Q: What does GGA-PBE give for L12 MnNi3 (Pm-3m)?
A: The DOS within ~0.2 eV of E_F is 1.013 states/eV per atom, the mean Fermi speed is 2.634 10⁵ m/s, the spin polarisation in the vicinity of the Fermi level is 2.47 % and the maximum local spin moment is 3.259 Bohr magnetons.
Experimentally, it has an ordered moment of 3.5 μB (for Mn, neutron diffraction).

Q: What does GGA-PBE give for the (111) surface of bcc molybdenum (7.2 Å thick layer)?
A: The DOS within ~0.2 eV of E_F is 0.947 states/eV per atom.

Q: What does GGA-PBEsol give for the (11-20) surface of C1 Hf1 W1 (P3m1) (7.7 Å thick layer)?
A: The DOS within ~0.2 eV of E_F is 0.696 states/eV per atom.

Q: What does GGA-PBEsol give for the (010) surface of As1 Co2 P1 (Pmn21) (10.4 Å thick layer)?
A: The DOS within ~0.2 eV of E_F is 0.696 states/eV per atom.

Q: What does r²SCAN give for the (11-20) surface of Fe1 Ni1 Pt1 (P3m1) (6.6 Å thick layer)?
A: The DOS within ~0.2 eV of E_F is 0.743 states/eV per atom, the spin polarisation in the vicinity of the Fermi level is -51.31 % and the maximum local spin moment is 3.247 Bohr magnetons.

Q: What does WC give for the (110) surface of bcc vanadium metal (10.6 Å thick layer)?
A: The DOS within ~0.2 eV of E_F is 1.688 states/eV per atom.

Task: estimate the GGA-PBEsol result for the (110) surface of Co2 Mo1 Nb3 (Fmm2) (4.2 Å thick layer).
Answer: DOS within ~0.2 eV of E_F 1.192 states/eV per atom

Task: estimate the GGA-PBEsol result for the (10-10) surface of Ga1 Pb1 Y1 (P-62m) (6.6 Å thick layer) (remark: doubtful).
Answer: DOS within ~0.2 eV of E_F 0.622 states/eV per atom

Q: What does rev-vdW-DF2 give for a nanosheet of Pt1 Se2 Te2 Ti1 (Pm) (2-layer stack)?
A: The DOS within ~0.2 eV of E_F is 0.261 states/eV per atom.

Q: What does AM05 give for the (001) surface of CsSi (cesium monosilicide) (Cmcm) (5.8 Å thick layer)?
A: The DOS within ~0.2 eV of E_F is 1.040 states/eV per atom.

Q: What does revPBE give for the (001) surface of Au (gold) (Im-3m) (14.9 Å thick layer)?
A: The DOS within ~0.2 eV of E_F is 0.283 states/eV per atom.

Task: estimate the rev-vdW-DF2 result for a nanosheet of 3R-niobium(IV) selenide (4-layer stack).
Answer: DOS within ~0.2 eV of E_F 0.887 states/eV per atom

Q: What does r²SCAN+D4 give for the (110) surface of CeS (cerium monosulfide) (Fm-3m) (7.9 Å thick layer) (remark: doubtful)?
A: The DOS within ~0.2 eV of E_F is 2.750 states/eV per atom.

Task: estimate the r²SCAN result for the (010) surface of beta-gold monoselenide (C2/m) (3.7 Å thick layer).
Answer: DOS within ~0.2 eV of E_F 0.200 states/eV per atom

Task: estimate the GGA-PBEsol result for the (100) surface of WP (tungsten monophosphide) (I41md) (4.8 Å thick layer).
Answer: DOS within ~0.2 eV of E_F 0.545 states/eV per atom

Q: What does GGA-PBEsol give for the (11-20) surface of C2 Nb1 Zr1 (R-3m) (4.8 Å thick layer)?
A: The DOS within ~0.2 eV of E_F is 0.541 states/eV per atom.

Task: estimate the GGA-PBE result for the (100) surface of C1 V1 W1 (Pmn21) (5.9 Å thick layer).
Answer: DOS within ~0.2 eV of E_F 0.903 states/eV per atom

Q: What does GGA-PBEsol give for the (110) surface of D03 TaW3 (6.7 Å thick layer)?
A: The DOS within ~0.2 eV of E_F is 0.999 states/eV per atom.

Task: estimate the r²SCAN result for Au2 Cu1 (P-3m1).
Answer: DOS within ~0.2 eV of E_F 0.274 states/eV per atom and mean Fermi speed 12.04 10⁵ m/s

Task: estimate the revPBE result for Cu2 P2 Zr1 (P-3m1).
Answer: DOS within ~0.2 eV of E_F 0.136 states/eV per atom

Task: estimate the DFT-LDA result for Al2 Cu1 (C2/m).
Answer: DOS within ~0.2 eV of E_F 0.301 states/eV per atom

Task: estimate the vdW-DF-cx result for the (001) surface of N1 Zr2 (P42/mnm) (4.9 Å thick layer).
Answer: DOS within ~0.2 eV of E_F 0.971 states/eV per atom

Q: What does BLYP give for MnFe (P4/mmm) (remark: doubtful)?
A: The DOS within ~0.2 eV of E_F is 1.528 states/eV per atom and the mean Fermi speed is 3.303 10⁵ m/s.

Q: What does GGA-PBE give for the (010) surface of C1 Si2 (C2/m) (9.7 Å thick layer)?
A: The DOS within ~0.2 eV of E_F is 0.234 states/eV per atom.